Compound & Symmetry & Method & Remark & Result & lab value \\
\hline
kagome Fe$_3$Sn$_2$ & R$\bar{3}$m, #166 & r2SCAN+D3 & - & spin moment at the Fe site 2.58 μ_B & ordered moment = 2.02 μB (rhombohedral, for Fe, 4.2 K) \\
ilmenite (iron titanium trioxide) & - & MS2 & - & spin moment at the Fe site 0.00 μ_B & ordered moment = 4 μB (for Fe, approximate, neutron diffraction) \\
NaFeO2 & Pna21 & revPBE+D3 & - & spin moment at the Fe site 3.25 μ_B & ordered moment = 4.2 μB (β, for Fe, 290 K) \\
calcite-type FeBO3 & R-3c & r2SCAN+D4 & - & spin moment at the Fe site 3.94 μ_B & ordered moment = 4.7 μB (for Fe, 77 K) \\
L12 FePd$_3$ & - & HSE & - & spin moment at the Fe site 3.84 μ_B; spin moment at the Pd site 0.35 μ_B & ordered moment = 2.86 μB (for Fe, ordered alloy, neutron diffraction), ordered moment = 0.34 μB (Cu3Au type, for Pd) \\
beta-iron monoboride & - & r2SCAN+D4 & - & spin moment at the Fe site 2.16 μ_B & ordered moment = 1.1 μB (for Fe, 4 K, magnetisation) \\
β-iron(II) sulphate & - & HSE & - & spin moment at the Fe site 3.44 μ_B & FeSO4 (orthorhombic, Cmcm): ordered moment = 4.1 μB (for Fe, 4.2 K) \\
orthoferrite SmFeO3 & Pnma & HSEsol & 4f moments left out & spin moment at the Fe site 3.94 μ_B & ordered moment = 3.692 μB (single crystal, for Fe, single-crystal neutron diffraction at 300 K) \\
orthorhombic dysprosium ferrite & - & DFT-LDA & 4f moments left out & spin moment at the Fe site 0.80 μ_B & - \\
K$_2$FeGe$_3$Se$_8$ & P2$_1$, #4 & HSE & - & spin moment at the Fe site 3.50 μ_B & - \\
iron dibromide (FeBr$_2$) & P$\bar{3}$m1, #164 & r2SCAN+U+rVV10 & - & spin moment at the Fe site 3.64 μ_B & ordered moment = 4.4 μB (hexagonal, for Fe, neutron diffraction) \\
iron digermanide (FeGe$_2$) & I4/mcm, #140 & r2SCAN+D3 & - & spin moment at the Fe site 2.00 μ_B & ordered moment = 1.2 μB (for Fe) \\